Computed values

In the lab, Pb2SO5 (C2/m) shows a = 13.746, b = 5.696, c = 7.066 Å (on the paper's own axes). In the lab, unstrained Pb2SO5 (lanarkite, C2/m) shows a density of 7 g/cm³ (calculated from X-ray cell).
Q: What does DFT (r2SCAN) give for Pb2SO5 (C2/m) (-1% biaxial strain in the (001) plane)?
A: The unit-cell parameter a is 13.64 Å, the cell parameter along the b axis is 5.643 Å, the cell parameter along the c axis is 7.085 Å, the mass per unit volume is 7.051 g/cm^3, the mean distance to the closest neighbouring atom is 1.788 Å and the shortest S–X distance (X in the first shell) is 1.477 Å.

Q: What does DFT (PBEsol) give for Ba2FeVO6 (Pmm2) (-0.8% uniaxial strain along [100])?
A: The unit-cell parameter a is 3.847 Å, the cell parameter along the b axis is 8.082 Å, the cell parameter along the c axis is 3.995 Å, the mass per unit volume is 6.383 g/cm^3, the mean distance to the closest neighbouring atom is 2.037 Å and the shortest V–X distance (X in the first shell) is 1.712 Å.

Q: What does DFT (LDA) give for HfCaO$_{2}$F$_{2}$ (R3m)?
A: The unit-cell parameter a is 3.657 Å, the cell parameter along the c axis is 18.04 Å, the mass per unit volume is 6.877 g/cm^3, the mean distance to the closest neighbouring atom is 2.123 Å, the shortest O–X distance (X in the first shell) is 1.948 Å and the maximum distance from O to its first-shell neighbors is 2.663 Å.

Task: estimate the DFT (r2SCAN) result for ordered Sc$_{0.25}$In$_{0.75}$N (Pm).
Answer: unit-cell parameter a 5.647 Å, cell parameter along the b axis 3.548 Å, cell parameter along the c axis 6.128 Å, mass per unit volume 6.025 g/cm^3, mean distance to the closest neighbouring atom 2.134 Å and interaxial angle β in the conventional cell 90.03 deg